Calculations on a sheet of BiSb3Se2Te4 [Cm] (1 layer) with DFT-LDA yield a calculated Eg^dir of 1.000 eV. Calculations on Ca2N3V(001) [C2/c, #15] (5.7-Å-thick slab) with PBE0 yield a calculated Eg^dir of 3.398 eV. Calculations on a sheet of F3GeTl [P2_1/m, #11] (2 monolayers) with DFT-LDA yield a calculated Eg^dir of 3.383 eV. With DFT-LDA, we obtain for β-gallium(II) sulfide a calculated Eg^dir of 1.506 eV. As measured, GaS (P63/mmc) has a smallest direct gap of 3.1 eV (hexagonal layered). With PBE+D3(BJ), we obtain for a sheet of I6SbY [R3, #146] (thickness 1 layer) a calculated Eg^dir of 2.768 eV. With GGA-PBEsol, we obtain for vacancy-ordered double perovskite cesium tin(IV) chloride(111) [Fm-3m, #225] (11.9-Å-thick slab) a calculated Eg^dir of 2.769 eV. Experimentally, bulk Cs2SnCl6 (Fm-3m) has an optical gap of 4.39 eV (powder, UV-vis absorption edge). Calculations on a sheet of platinum(IV) sulfide [P-3m1, #164] (3 monolayers) with GGA-PBE yield a calculated Eg^dir of 1.128 eV. Calculations on the (010) surface of In4P2AsSb [Cm] (4.3 Å film) with GGA-PBEsol yield a calculated Eg^dir of 1.710 eV. Calculations on orthorhombic germanium monosulfide [Pnma, #62] with rev-vdW-DF2 yield a calculated Eg^dir of 1.148 eV. In the lab, it shows a smallest direct gap of 1.7 eV (single crystal, 20 K, photoreflectance). With GGA-PBE, we obtain for HfPtS2Se2(110) [Imm2, #44] (15.8-Å-thick slab) a calculated Eg^dir of 0.366 eV. With HSE, we obtain for the (11-20) surface of MgS2 [R-3m] (7.9 Å film) a calculated Eg^dir of 2.405 eV. Calculations on 2H-WTe2 [P63/mmc] with HSE06@PBE yield a calculated Eg^dir of 1.532 eV.